PBE0 predicts that K$_2$MnS$_2$ (Ibam, #72) (remark: not the ground state) has a computed band gap of 3.60 eV. WC predicts that Al$_3$InAs$_4$ (P$\bar{4}$3m, #215) has a computed band gap of 1.33 eV. GW (G0W0@PBE) gives hexagonal diamond Si a computed band gap of 0.94 eV. As measured, it has a band gap of 1.2 eV (4-layer polytype, optical transmission). HSE06 gives TiZr2O6 (P-3m1) (on the lattice of HfZr2O6) a computed band gap of 3.35 eV. HSE03 predicts that YScTa2O8 (P2) has a computed band gap of 5.51 eV. r2SCAN+D3(BJ) gives BiSbSeTe$_2$ (Cm, #8) (-2.4% uniaxial strain along [100]) a computed band gap of 0.30 eV. rSCAN gives WMoSe$_4$ (P$\bar{6}$m2, #187) a computed band gap of 1.02 eV. In the lab, Mo0.5W0.5Se2 (monolayer, P63/mmc) shows an optical gap of 1.65 eV (monolayer, 12 K, photoluminescence). PBE+D3(BJ) predicts that Se (R$\bar{3}$, #148) has a computed band gap of 0.87 eV. Measurements on it find a band gap of 1.9 eV (rhombohedral (Se6 rings)).